Computed values

According to PET-OMat-S+D3(BJ) (machine-learned potential), trigonal Ga4TeSe3 (space group P3m1) (under an applied pressure of 1 GPa) has a mean atomic volume of 25.0 Å3/atom. According to LDA, AgCu2Al2 (space group R3m) has a N(E) within ~0.2 eV of E_F of 0.297 states/eV per atom. At the GGA-PBEsol level, a sheet of PbZrBr6 (-3% biaxial strain in its plane) shows a valence band maximum below the vacuum level of 6.79 eV. According to GGA-PBE, trigonal SiC (space group P3m1) has a θ_D from the mean sound velocity of 1145 K. When SiC (adamantine) is measured, the Debye temperature is 1185 K (single crystal). According to GGA-PBEsol, orthorhombic NiPtCoAl (space group Pmmm) has a formation energy of -0.45 eV per atom. At the r²SCAN level, cubic SnSi2 (space group Fm-3m) shows a formation energy of 0.89 eV per atom. According to GGA-PBEsol, orthorhombic TiHfSrBaO6 (space group Pmm2) has a formation energy of -3.31 eV per atom. According to r²SCAN, tetragonal CuHgAs (space group P4/nmm) (under an applied pressure of 3 GPa) has a mean atomic volume of 17.8 Å3/atom. At the GGA-PBEsol level, tetragonal Os2ThSi2 (space group I4/mmm) (+1.5% strain applied along the [001] axis) (remark: without LO-TO splitting) shows a highest Γ-point phonon frequency of 392 1/cm. At the r²SCAN level, monoclinic Ni2PtCoSi4 (space group Pm) (ε_biax = +2% in the (001) plane) shows a N(E) within ~0.2 eV of E_F of 0.275 states/eV per atom, an energy relative to the unstrained structure of 10.15 meV per atom and an average in-plane stress (tensile positive) of 6.280 GPa. According to PBEsol+D3(BJ), a two-dimensional crystal of Sb2SSeI2 (under an in-plane biaxial strain of -1.5%) has an EA of 4.16 eV. At the rev-vdW-DF2 level, D022 Al3Ta shows a N(E) within ~0.2 eV of E_F of 0.155 states/eV per atom and a Fermi velocity averaged over the Fermi surface of 3.398 10⁵ m/s. According to rigid-ion Morse (force field), tetragonal rutile SnO2 (ε_biax = -0.8% in the (001) plane) (remark: without LO-TO splitting) has a highest Γ-point phonon frequency of 876 1/cm. Experiment gives unstrained SnO2 (rutile, P42/mnm) a highest zone-centre phonon of 779.2 cm⁻¹ (powder, Raman). At the r²SCAN level, HfZr2Nb2N5 (space group R3m) (-0.8% biaxial strain in the (0001) plane) shows a mean atomic volume of 11.3 Å3/atom. At the GGA-PBE level, monoclinic Sn6SSe5 (space group C2/m) shows a crystal density of 5.774 g cm⁻³, a ⟨d_NN⟩ of 2.977 Å, a lattice constant a of 7.374 Å, a unit-cell parameter b of 12.78 Å, a unit-cell parameter c of 7.377 Å and an angle between the a and c axes of the conventional cell of 109.5 deg. At the GFN1-xTB (tight binding) level, tetragonal Ti4HfN5 (space group I4/m) shows an incompressibility of 222 GPa. At the r²SCAN level, a sheet of In3GaSe3S (-0.75% biaxial strain in its plane) shows a theoretical band gap of 1.97 eV. According to PBE0@PBE, orthorhombic GeSi2O6 (space group C222) (uniaxially strained by +3% along [010], zero transverse strain) has a theoretical band gap of 7.10 eV. According to LDA, rhombohedral InSc4N5 (space group R-3m) (ε_biax = -1% in the (0001) plane) (remark: doubtful: the gap is so narrow that the bands may be inverted) has an electron band mass of 0.34 m_0. At the GGA-PBEsol level, tetragonal Bi3Ba4NaO (space group I4/mcm) (+1% strain applied along the [001] axis) shows a lattice constant a of 8.682 Å, a unit-cell parameter c of 17.12 Å, a crystal density of 6.255 g cm⁻³, a ⟨d_NN⟩ of 2.887 Å, a distance from barium to the closest atom in its first coordination shell of 2.549 Å and a maximum distance from Ba to its first-shell neighbors of 2.549 Å. At the SevenNet-0 (machine-learned potential) level, NbP (space group I41md) shows a mean atomic volume of 16.2 Å3/atom. At the PET-MAD-S 1.6 (machine-learned potential) level, orthorhombic Ru4NbWTi2 (space group Pmmm) (remark: without LO-TO splitting) shows a highest Γ-point phonon frequency of 338 1/cm. According to PET-OMAD-S (machine-learned potential), trigonal MoW2N3 (space group P3m1) has a mean atomic volume of 11.5 Å3/atom. At the MACE-MPA-0+D3(BJ) (machine-learned potential) level, orthorhombic Zr2YKO6 (space group Amm2) shows a formation energy of -3.29 eV per atom.